Calculated properties

monoclinic TiCdCu2STe3 [No. 8] by BEEF-vdW → V/N 27.8 Å^3/atom
monoclinic NiAlLa2O6 [No. 12] by r2SCAN → V/N 11.2 Å^3/atom
Na2SrAsF [P4/mmm] by PBEsol → V/N 20.9 Å^3/atom
SrPd2SiAs [I4mm] by HSE12s → V/N 18.9 Å^3/atom
rhombohedral Ge2C3 [No. 160] by HSE06 → V/N 10.7 Å^3/atom
hexagonal Ir3Ta [No. 194] by r2SCAN+rVV10 → V/N 14.7 Å^3/atom [observed: Ir3Ta (Pm-3m): volume 14.67 Å³/atom (diffraction)]
wurtzite zinc telluride [No. 186], (11-20) plane strained biaxially by +2% by bond-order (force field) → V/N 28.0 Å^3/atom [observed: unstrained ZnTe (P63mc): volume 27.59 Å³/atom (diffraction)]
tetragonal Zn2CdMg2Te5 [No. 119] by HSEsol → V/N 31.1 Å^3/atom
tetragonal AuAgTi [No. 107] by PBEsol → V/N 16.4 Å^3/atom
SnSi3 [Pmma], -1% uniaxial strain along [001] by rMS-RPBEl → V/N 23.5 Å^3/atom
orthorhombic GaIn2Sb3 [No. 44] by PBEsol → V/N 32.5 Å^3/atom
WH [P63/mmc], -3% biaxial strain in the (0001) plane by PBEsol → V/N 8.4 Å^3/atom